Simulation summary

[DFT-PBE] trigonal Ga2NP (P3m1): lattice parameter a = 3.552 Å, unit-cell edge length c = 5.898 Å, volumetric mass density = 4.752 g/cm³, average nearest-neighbor distance ⟨dNN⟩ = 2.089 Å, min. Ga–1NN distance = 1.978 Å, distance from Ga to its farthest first-shell neighbor = 2.379 Å
[PBE+D3(BJ)] Mo3ReS8 (P-6m2): lattice parameter a = 3.146 Å, unit-cell edge length c = 23.97 Å, volumetric mass density = 5.904 g/cm³, average nearest-neighbor distance ⟨dNN⟩ = 2.398 Å, min. S–1NN distance = 2.395 Å, distance from S to its farthest first-shell neighbor = 2.400 Å
[DFT-PBEsol] tetragonal O7Ru2Sr3, under uniaxial strain of -1.2% in the [001] direction: lattice parameter a = 3.919 Å, unit-cell edge length c = 20.06 Å, volumetric mass density = 6.218 g/cm³, average nearest-neighbor distance ⟨dNN⟩ = 2.102 Å, min. Ru–1NN distance = 1.960 Å, distance from Ru to its farthest first-shell neighbor = 1.978 Å [expt.: unstrained O7Ru2Sr3 (I4/mmm): a = 3.887, c = 20.732 Å (295 K, powder X-ray diffraction)]
[DFT-PBEsol] epsilon-FeSi (P213), under uniaxial strain of -0.8% in the [111] direction: lattice parameter a = 4.400 Å, volumetric mass density = 6.547 g/cm³, average nearest-neighbor distance ⟨dNN⟩ = 2.258 Å, min. Fe–1NN distance = 2.247 Å, distance from Fe to its farthest first-shell neighbor = 2.709 Å, average Poisson strain = 0.180 % [expt.: unstrained FeSi (fersilicite, P213): a = 4.48 Å, density = 6.18 g/cm³ (calculated from unit cell, X-ray density)]
[DFT-PBE] In3GaP4 (P-4m2), -1.6% biaxial strain in the (001) plane: lattice parameter a = 4.062 Å, unit-cell edge length c = 11.91 Å, volumetric mass density = 4.547 g/cm³, average nearest-neighbor distance ⟨dNN⟩ = 2.501 Å, min. P–1NN distance = 2.420 Å, distance from P to its farthest first-shell neighbor = 2.557 Å
[PBE+D3(BJ)] rhombohedral BiSbTe3 (R3m): lattice parameter a = 4.330 Å, unit-cell edge length c = 30.05 Å, volumetric mass density = 7.285 g/cm³, average nearest-neighbor distance ⟨dNN⟩ = 3.063 Å
[DFT-PBE] tetragonal LaMn4P4 (I4/m): lattice parameter a = 7.840 Å, unit-cell edge length c = 4.149 Å
[DFT-PBEsol] Cd5S3Se2 (R3m): lattice parameter a = 4.194 Å, unit-cell edge length c = 51.46 Å, volumetric mass density = 5.186 g/cm³, average nearest-neighbor distance ⟨dNN⟩ = 2.546 Å, min. Cd–1NN distance = 2.522 Å, distance from Cd to its farthest first-shell neighbor = 2.635 Å